Calculated properties

Crystal; Symmetry; Case; Theory; Remark; E_vac − E_VBM [eV]; measured
monoclinic In₃Se₂S; Cm, monoclinic; atomically thin sheet, number of layers: 1; PBE0@PBE; -; 6.91; -
ordered In₀.₅Ga₀.₅S₀.₅Se₀.₅; -; neutral missing Ga atom in a sheet, calculated in a cell of 36 atoms; HSEsol; doubtful; 6.12; -
rhombohedral scandium orthoaluminate (11-20) surface; R3c, rhombohedral; 7.7-Å-thick slab; PBE; -; 6.56; -
Na2HCl; R-3m; (11-20) surface, 7.4 Å film; PBE; -; 4.82; -
monoclinic AlNbN₂Br₂; Pm, monoclinic; atomically thin sheet, N = 2 layers; LDA; doubtful; 5.81; -
trigonal ordered In₀.₅Ga₀.₅N (11-20) surface; P3m1, trigonal; 10.0-Å-thick slab; PBEsol; -; 5.34; -
trigonal ordered PtSe₀.₂₅S₁.₇₅; P3m1, trigonal; atomically thin sheet, number of layers: 1; HSE03; doubtful; 6.74; -
orthorhombic ordered Mg₀.₅Zn₀.₅O (100) surface; Pmmn, orthorhombic; 6.1-Å-thick slab; revTPSS; doubtful: the cells may differ in a second way, such as a distortion that only some of them made, so their differences needn't come from the stated change; 4.41; -
monoclinic InGa₅Te₆; Cm, monoclinic; atomically thin sheet, number of layers: 1; r2SCAN+D3(BJ); -; 5.51; -
rock-salt sodium bromide (110) surface; Fm-3m, cubic; 4.2-Å-thick slab; PBEsol; -; 6.20; -
galena (PbS); Fm-3m; (110) surface, 8.5 Å film; PBE; -; 4.66; PbS (Fm-3m): ionisation energy = 5 eV (photoemission threshold)
Hf3S3Te2Se; -; sheet; HSE06; -; 5.44; -
orthorhombic InGaAlP₃ (010) surface; Imm2, orthorhombic; 4.0-Å-thick slab; PBE+D3(BJ); -; 5.51; -
rhombohedral WSSe; R3m, rhombohedral; atomically thin sheet, N = 4 layers; LDA; doubtful; 5.85; -
trigonal ordered PbS₀.₅Se₀.₅ (11-20) surface; P3m1, trigonal; 5.0-Å-thick slab; HSE06@PBE; -; 4.89; -
orthorhombic HfWO₄ (100) surface; Pmn2₁, orthorhombic; 9.1-Å-thick slab; r²SCAN; -; 2.78; -
CaMoO4; I41/a; (001) surface, 13.8 Å film; LDA; -; 7.63; -
orthorhombic Hg₂ZnTe₃ (010) surface; Imm2, orthorhombic; 20.6-Å-thick slab; HSE06; -; 5.36; -
PtPBr; P3m1; sheet, 1 layer; rSCAN; doubtful; 5.85; -
monoclinic lead metagermanate (001) surface; C2/m, monoclinic; 13.4-Å-thick slab; HSE06@PBE; -; 6.22; -
monoclinic yttrium orthoniobate (001) surface; P2/c, monoclinic; 8.0-Å-thick slab; HSE06@PBE; -; 8.40; -
sphalerite (zinc monosulfide); -; (110) face, 7.7-Å-thick slab; LAK; -; 6.46; ionisation energy = 7.5 eV ((110) face, photoemission)
rhombohedral ordered Ga₀.₇₅Al₀.₂₅P₀.₂₅As₀.₇₅ (11-20) surface; R3m, rhombohedral; 4.0-Å-thick slab; LDA; -; 5.48; -
HfO2; -; (100) film, about 8 Å thick; PBEsol; -; 7.19; -